Computed values

[SevenNet-0 (machine-learned potential)] Cd₂HgO₄Zn (P3m1, no. 156): cell volume per atom = 16.1 A^3/atom
[DFT-r2SCAN] C₂SiSn (P4̄m2, no. 115): cell volume per atom = 12.9 A^3/atom
[DFT-PBEsol] beta-Ga₂Se₃: cell volume per atom = 24.5 A^3/atom; vs experiment: volume 24.56 Å³/atom (diffraction)
[DFT-PBEsol] CGe₂Si₃ (I4̄m2, no. 119): cell volume per atom = 17.1 A^3/atom
[rSCAN] SnSi3 (P-4m2): cell volume per atom = 18.4 A^3/atom
[DFT-r2SCAN] Sr2H3NSe6 (P-62m): cell volume per atom = 22.0 A^3/atom
[MACE-MPA-0 (machine-learned potential)] Sc2TaNbO8 (C222): cell volume per atom = 13.6 A^3/atom
[DFT-PBEsol] BaSrTe2 (P4/mmm): cell volume per atom = 39.2 A^3/atom
[DFT-PBEsol] GaIn₂N₆Sc₃ (Cm, no. 8): cell volume per atom = 14.1 A^3/atom
[rev-vdW-DF2] InMnPCl (R3m): cell volume per atom = 20.0 A^3/atom
[SevenNet-0 (machine-learned potential)] Ag₂GaInSe₄ (I4̄, no. 82): cell volume per atom = 27.4 A^3/atom
[DFT-PBEsol] C₆MoNb₃Ta₄ (Pm, no. 6): cell volume per atom = 12.0 A^3/atom
[r2SCAN+rVV10] Br₃Cl₃Cs₂Ti (R3m, no. 160): cell volume per atom = 31.3 A^3/atom
[SevenNet-0 (machine-learned potential)] Al₃In (Pm3̄m, no. 221): cell volume per atom = 19.4 A^3/atom
[DFT-r2SCAN] F₆RbSnTl (P3m1, no. 156): cell volume per atom = 16.8 A^3/atom
[DFT-PBE] Mg3ZnS3Se (Amm2): cell volume per atom = 23.2 A^3/atom